DFT results

compound; space group; system; lab value; method; remark; result
monoclinic Ga₃AlP₃As; Cm; +3% strain along the [010] axis, no transverse cell relaxation; -; WC; -; calculated band gap 1.13 eV
alpha-hafnium; -; uniaxially strained by +2% along [11-20]; "unstrained Hf (hcp, P63/mmc): density = 13.1 g/cm³ (293 K); unstrained Hf (α, hP2, P63/mmc): a = 3.195, c = 5.051 Å (298 K)"; DFT-r2SCAN; -; "unit-cell edge length a 3.193 Å; unit cell dimension c 5.012 Å; theoretical density 13.22 g/cc; average nearest-neighbor distance ⟨dNN⟩ 3.115 Å; shortest center-to-vertex distance in the Hf coordination polyhedron 3.115 Å; largest Hf–ligand distance in the first coordination shell 3.257 Å"
rock-salt silver fluoride; -; -; volume = 14.89 Å³/atom (diffraction); DFT-r2SCAN; -; volume per atom 14.9 Å³/atom
4H-silicon carbide; P6₃mc; 10 GPa; SiC (R3m) at ambient pressure: volume = 10.33 Å³/atom (diffraction); DFT-r2SCAN; -; volume per atom 9.9 Å³/atom
Ba2TaOsO6; P4/mmm; -; -; optB88-vdW; -; volume per atom 13.7 Å³/atom
orthorhombic ScTaAl₂; Pmn2₁; -1% equibiaxial strain in (001); -; DFT-PBEsol; -; volume per atom 18.2 Å³/atom
monoclinic ordered W₀.₅Mo₀.₅; P2/m; -; -; PW91; -; DOS near EF (about ±0.2 eV) 0.535 states/eV per atom
InP (indium phosphide); -; uniaxially strained by -1.5% along [110]; -; DFT-PBEsol; -; "E_strained − E_unstrained 1.619 meV per atom; axial stress under uniaxial loading (tensile positive) -1.351 GPa"
orthorhombic RuCoPtNi; Pmmm; -; -; DFT-PBE; -; lowest ω_opt(Γ) (< 0 if imaginary) 122.6 cm-1
monoclinic ordered Sn₀.₂₅Ge₀.₃₇₅Si₀.₃₇₅; Cm; -; -; GFN1-xTB (tight binding); -; bulk modulus K 74 GPa
monoclinic In₃Al₂As₄Sb; Cm; -; -; PET-OMAD-S (machine-learned potential); without LO-TO splitting; highest Γ-point phonon frequency 338 cm-1
orthorhombic Mn₃Fe₂RuAs₃; Amm2; -; -; DFT-PBE; -; "DOS near EF (about ±0.2 eV) 0.440 states/eV per atom; DOS spin polarization near EF -43.31 %; maximum atom-resolved spin moment 3.161 μB"
orthorhombic TaNbSe₅; Imma; -; -; DFT-PBEsol; doubtful: it includes the strain energy of another functional's geometry; ΔHf -0.36 eV/atom
SiGe5N8; Pm; -; -; HSE03; -; calculated band gap 3.79 eV
tetragonal Ga₂AlAs₃; P-4m2; +4.5% equibiaxial strain in (110); -; DFT-PBEsol; -; "unit-cell edge length a 4.029 Å; unit cell dimension c 17.80 Å; theoretical density 4.513 g/cc; average nearest-neighbor distance ⟨dNN⟩ 2.501 Å; shortest center-to-vertex distance in the Al coordination polyhedron 2.498 Å; largest Al–ligand distance in the first coordination shell 2.499 Å"
cubic cesium lead bromide; -; +3.6% shear deformation between [110] and [001]; -; DFT-PBEsol; -; "average nearest-neighbor distance ⟨dNN⟩ 3.166 Å; shortest center-to-vertex distance in the Pb coordination polyhedron 2.933 Å; largest Pb–ligand distance in the first coordination shell 2.934 Å"
3R-tungsten disulfide; -; -2.25% equibiaxial strain in (0001); WS2 (single layer, P63/mmc): hole mass = 0.39 m_e (monolayer, film, 300 K, parabolic fit of ARPES bands); PBEsol+D3(BJ); -; "hole conductivity effective mass (directional harmonic mean) 0.645 m₀; E_strained − E_unstrained 17.75 meV per atom; half-trace of the in-plane stress tensor (compression negative) -7.966 GPa"
tetragonal NbTeF₂; P4/mmm; -; -; WC; -; "DOS near EF (about ±0.2 eV) 0.565 states/eV per atom; ⟨vF⟩ 4.699 10⁵ m/s"
tetragonal SrCaTi₂O₆; I4mm; -; -; DFT-PBEsol; doubtful; hole conductivity effective mass (directional harmonic mean) 1.234 m₀
CdHgS2; Pmn21; -; -; PBE+D3(BJ); -; volume per atom 25.5 Å³/atom
trigonal Cd₂ZnCl₆; P-3m1; +4.5% strain along the [11-20] axis, no transverse cell relaxation; -; DFT-PBE; doubtful; hole conductivity effective mass (directional harmonic mean) 1.925 m₀
rhombohedral ordered Ga₀.₅In₀.₅N; R-3m; -; -; DFT-PBEsol; doubtful; ε∞ (isotropic average) 9.614
trigonal ZnGe₂HfO₅; P3m1; -; -; DFT (LDA); -; hole conductivity effective mass (directional harmonic mean) 0.743 m₀
B2 ErZn; Pm-3m; uniaxially strained by +2% along [110]; -; DFT-PBE; -; "DOS near EF (about ±0.2 eV) 8.001 states/eV per atom; ⟨vF⟩ 0.468 10⁵ m/s; DOS spin polarization near EF -92.23 %; maximum atom-resolved spin moment 2.403 μB"
orthorhombic FeCo₂Pt; Pmm2; -; -; EAM (force field); -; volume per atom 11.6 Å³/atom
orthorhombic HfGeO₄ (hafnium germanate); Cmmm; cell parameters taken from TiGeO₄; -; GW (G0W0 from PBEsol); -; calculated minimum direct band gap 3.809 eV
SnHfS₂Se₂; -; 2D sheet; -; MACE-MPA-0 (machine-learned potential); -; ΔHf -0.86 eV/atom
cubic ordered ZnTe₀.₇₅S₀.₂₅; P-43m; -2.4% equibiaxial strain in (001); -; DFT-PBEsol; doubtful; ε∞ (isotropic average) 8.588
Sc₂Ge₂Se₅; -; 2D sheet, strained +2% along both in-plane axes; -; r2SCAN+rVV10; -; VBM depth below vacuum 6.00 eV
orthorhombic lanthanum dititanate; Cmc2₁; -1.5% equibiaxial strain in (010); -; SevenNet-l3i5+D3(BJ) (machine-learned potential); -; "E_strained − E_unstrained 6.251 meV per atom; half-trace of the in-plane stress tensor (compression negative) -5.445 GPa"
Eu2AuAsP; Cmc21; -; -; PBE+U; -; volume per atom 26.5 Å³/atom
tetragonal Co₃Ni₃Cd₂N₂; P4mm; -; -; DFT (LDA); -; "DOS near EF (about ±0.2 eV) 0.753 states/eV per atom; DOS spin polarization near EF -20.92 %; maximum atom-resolved spin moment 0.988 μB"